First-principles data

Li2CoInF7 in Ima2
functional: r²SCAN
magnetic moment: 0.0 μB per atom

RbRaF6 in Pm-3
functional: GGA-PBEsol
volume: 17 Å³ per atom

Fe6AlGe in P4/mmm
functional: WC
density of states within about 0.2 eV of the Fermi level: 0.523 states/eV per atom
spin polarisation near the Fermi level: -61.00 %
largest spin moment on one atom: 2.325 μB

TaPd in P4/nmm, +1.5% biaxial strain in the (001) plane
functional: r²SCAN
density of states within about 0.2 eV of the Fermi level: 0.506 states/eV per atom
mean Fermi velocity: 4.721 10⁵ m/s
energy relative to the unstrained cell: 6.912 meV/atom
mean in-plane stress, positive in tension: 4.534 GPa

BaSrAgSb in F-43m
functional: PET-MAD-S 1.6 (machine-learned potential)
lowest optical phonon at the zone centre (negative if imaginary): 65.16 cm⁻¹

Mn4FeRu3Ni4Al4 in P-43m
functional: MACE-MPA-0 (machine-learned potential)
remark: without LO-TO splitting
highest zone-center phonon: 339 cm⁻¹

Ti4NiAg in P4/mmm, -1% biaxial strain in the (110) plane
functional: EAM (force field)
energy relative to the unstrained cell: 1.444 meV/atom
mean in-plane stress, positive in tension: -1.447 GPa

GaB5N3P3 in Cm
functional: PET-OMAD-S (machine-learned potential)
formation energy: -0.3 eV per atom

Hf2PdSb3 in P-4m2
functional: TPSS
volume: 22 Å³ per atom

CdAg3 in P6_3/mmc, -1.5% biaxial strain in the (0001) plane
functional: GGA-PBEsol
volume: 17 Å³ per atom

Pb5Sn2Se7 in Immm, Immm order with 43% unlike pairs
functional: HSE12s
computed band gap: 0.3 eV

Zr3CN2 in P-3m1
functional: r²SCAN
density of states within about 0.4 eV of the Fermi level: 0.273 states/eV per atom
energy relative to the P-6m2 order: -2.538 meV/atom

Zr2PtNi in P2_1/m
functional: PET-OMat-S (machine-learned potential)
shear modulus (Hill average): 41.70 GPa
Young's modulus (Hill average): 114.4 GPa
Poisson's ratio (Hill average): 0.371
longitudinal speed of sound in a polycrystal: 4.514 km/s
transverse speed of sound in a polycrystal: 2.042 km/s
elastic Debye temperature: 261.1 K

Zr2GeAsTe2 in P-4m2
functional: LDA
reflectance at 589 nm: 51.18 %
refractive index at 589 nm: 4.109
extinction coefficient at 589 nm: 2.750
refractive index at 193 nm: 1.293
extinction coefficient at 193 nm: 2.684

magnesium aluminate spinel, -1% biaxial strain in the (110) plane
functional: rigid-ion Morse (force field)
energy relative to the unstrained cell: 2.164 meV/atom
mean in-plane stress, positive in tension: -3.693 GPa

Ba3Ge2Si2 in Immm, at 3 GPa
functional: r²SCAN
volume: 28 Å³ per atom

SiTe (silicon monotelluride) in C2
functional: HSE06+D3
volume: 31 Å³ per atom

Sr2Ca3Ni2 in C2/m
functional: HSE
bulk modulus: 22 GPa

SnHf2S2Se4 in P3m1
functional: r2SCAN+rVV10
hole mass (harmonic mean over directions): 0.292 m_e

Li2SiO3 (lithium metasilicate) in Cmc2_1, +2.4% uniaxial strain along [010]
functional: LDA
volume: 10 Å³ per atom
observed: unstrained Li2SiO3 (Cmc21): volume 9.83 Å³/atom (298 K, diffraction)

LaPtSnSi in Cmcm
functional: BEEF-vdW
volume: 23 Å³ per atom

C4H6N2Se3 in P21/c, on the lattice of C4H6N2S3
functional: LDA
electron effective mass: 1.84 electron masses

Pb2LaBiO6 in C2/m, on the lattice of Ba2LaBiO6
functional: r²SCAN
shear modulus (Hill average): 26.28 GPa
Young's modulus (Hill average): 69.67 GPa
Poisson's ratio (Hill average): 0.326
longitudinal speed of sound in a polycrystal: 3.488 km/s
transverse speed of sound in a polycrystal: 1.774 km/s

Pd5Ni in C2/m
functional: PET-OMat-S (machine-learned potential)
volume: 15 Å³ per atom

Mg4ZnCdO6 in C2
functional: r²SCAN
computed band gap: 2.7 eV

Zr3Pd3Al2Ga in Amm2, Amm2 order with 33% unlike pairs
functional: r²SCAN
reflectance at 589 nm: 58.13 %
refractive index at 589 nm: 3.711
extinction coefficient at 589 nm: 3.641
refractive index at 193 nm: 1.362
extinction coefficient at 193 nm: 2.038

SiI3At in Pmn21
functional: PET-MAD-S 1.6+D3(BJ) (machine-learned potential)
formation energy: -0.6 eV per atom

WMoIrCu in Pmm2, at 20 GPa
functional: r²SCAN
volume: 14 Å³ per atom

AlSiSb in P3m1, +3% biaxial strain in the (11-20) plane
functional: GGA-PBEsol
volume: 27 Å³ per atom

scheelite-type calcium molybdate, +2% biaxial strain in the (001) plane
functional: GGA-PBEsol
static dielectric constant: 12
observed: unstrained CaMoO4 (I41/a): static permittivity 9.5 (ceramic, microwave, sintered with Y2O3-Li2O aid at 775 C)

Sr3PtAl2InPb2 in Amm2
functional: LDA
density of states within about 0.2 eV of the Fermi level: 0.424 states/eV per atom

BaRu3Cu2 in P6/mmm
functional: TM
computed band gap: 0.0 eV